With rVV10, we obtain for HfPbS3Te in P3m1 (on the lattice of HfSnS3Te) (remark: without LO-TO splitting) a top zone-centre optical mode of 305 cm^-1.

Calculations on Al3As2Sb in I-4m2 with r²SCAN (remark: without LO-TO splitting) yield a top zone-centre optical mode of 375 cm^-1.

With PET-OMAD-S (machine-learned potential), we obtain for Y2C3N6 in C2/m (-1.5% biaxial strain in the (001) plane) (remark: without LO-TO splitting) a top zone-centre optical mode of 2098 cm^-1.

Calculations on TaV₂N₃ in P4/mmm (on the lattice of TaNb2N3) with GGA-PBEsol (remark: without LO-TO splitting) yield a top zone-centre optical mode of 516 cm^-1.

Calculations on Mg₃HgSe₄ in P4̄3m with PET-MAD-S 1.6 (machine-learned potential) (remark: without LO-TO splitting) yield a top zone-centre optical mode of 296 cm^-1.

With r²SCAN, we obtain for Ba₂CaZn₃O₃S₃ in R3 (-3% biaxial strain in the (0001) plane) (remark: without LO-TO splitting) a top zone-centre optical mode of 554 cm^-1.

As measured, Zn2SnO4 (inverse spinel, Fd-3m) has a highest zone-centre phonon of 667 cm⁻¹ (ceramic, 300 K, Raman spectroscopy). Calculations on dizinc stannate in I4̄2m with GGA-PBEsol (remark: without LO-TO splitting) yield a top zone-centre optical mode of 651 cm^-1.

Calculations on V₂Pd in P4/nmm (at 2 GPa) with GGA-PBEsol (remark: without LO-TO splitting) yield a top zone-centre optical mode of 336 cm^-1.

Calculations on PdAu₂In in P4/mmm with GGA-PBEsol (remark: without LO-TO splitting) yield a top zone-centre optical mode of 165 cm^-1.

With PET-OMAD-S (machine-learned potential), we obtain for InGa6As5Sb2 in Imm2 (-2% biaxial strain in the (001) plane) (remark: without LO-TO splitting) a top zone-centre optical mode of 263 cm^-1.

Calculations on WIr₃ in Pm3̄m with PET-OMAD-S (machine-learned potential) (remark: without LO-TO splitting) yield a top zone-centre optical mode of 159 cm^-1.

With PET-MAD-S 1.6 (machine-learned potential), we obtain for fergusonite LuNbO4 in C2/c (remark: without LO-TO splitting) a top zone-centre optical mode of 767 cm^-1.

With PET-OMat-S (machine-learned potential), we obtain for CoPdGe4 in R-3m (remark: doubtful: it relaxed to a cell whose proportions differ from the given one's by over 8%; without LO-TO splitting) a top zone-centre optical mode of 229 cm^-1.

With SevenNet-0 (machine-learned potential), we obtain for RuNiRh in I4mm (remark: without LO-TO splitting) a top zone-centre optical mode of 240 cm^-1.

Calculations on NbVW in I4mm with GGA-PBEsol (remark: without LO-TO splitting) yield a top zone-centre optical mode of 262 cm^-1.

Calculations on Sc2InO in R-3m with HISS (remark: without LO-TO splitting) yield a top zone-centre optical mode of 433 cm^-1.

With rVV10, we obtain for Ga₄Al₄TeSe₇ in P3m1 (+1% uniaxial strain along [11-20]) (remark: without LO-TO splitting) a top zone-centre optical mode of 433 cm^-1.

With GGA-PBEsol, we obtain for CaCdCu₄O₆ in Pmm2 (-3% biaxial strain in the (100) plane) (remark: without LO-TO splitting) a top zone-centre optical mode of 619 cm^-1.

Calculations on AgGeSeS₂ in C2/m (-1.5% biaxial strain in the (001) plane) with rVV10 (remark: without LO-TO splitting) yield a top zone-centre optical mode of 374 cm^-1.

Calculations on caesium hexafluoroosmate(V) in R3̄ (+3% uniaxial strain along [1-100], other dimensions held) with GGA-PBEsol (remark: without LO-TO splitting) yield a top zone-centre optical mode of 662 cm^-1.

With GGA-PBEsol, we obtain for Cs2SrCdCl6 in Fm-3m (remark: without LO-TO splitting) a top zone-centre optical mode of 284 cm^-1.

With r²SCAN, we obtain for NiB₄ in R3̄m (remark: without LO-TO splitting) a top zone-centre optical mode of 967 cm^-1.

Calculations on Au3CuAg2 in C2/m with r²SCAN (remark: without LO-TO splitting) yield a top zone-centre optical mode of 168 cm^-1.

Calculations on Ti3W3Al2C4 in P-3m1 with GGA-PBEsol (remark: without LO-TO splitting) yield a top zone-centre optical mode of 681 cm^-1.

Measurements on ZnWO4 (P2/c) find a highest zone-centre phonon of 906.9 cm⁻¹ (Raman scattering). With HSE, we obtain for ZnWO4 in I41/a (remark: without LO-TO splitting) a top zone-centre optical mode of 938 cm^-1.

Calculations on BaSrCa₂Bi₂O in I4mm with GGA-PBEsol (remark: without LO-TO splitting) yield a top zone-centre optical mode of 292 cm^-1.

With GGA-PBEsol, we obtain for YRu₂Ga₃ in P6/mmm (remark: without LO-TO splitting) a top zone-centre optical mode of 292 cm^-1.

With GGA-PBEsol, we obtain for WVSi₂ in P4mm (remark: without LO-TO splitting) a top zone-centre optical mode of 392 cm^-1.

With GGA-PBEsol, we obtain for LaAlGa₂ in P3̄m1 (remark: without LO-TO splitting) a top zone-centre optical mode of 285 cm^-1.

Calculations on Sc₅AlN₆ in P2/m with r²SCAN (remark: without LO-TO splitting) yield a top zone-centre optical mode of 700 cm^-1.

With HSE, we obtain for WGeSi in Cmmm (remark: without LO-TO splitting) a top zone-centre optical mode of 414 cm^-1.

With PET-OMAD-S (machine-learned potential), we obtain for Sc3InAl2N6 in P-3m1 (remark: without LO-TO splitting) a top zone-centre optical mode of 683 cm^-1.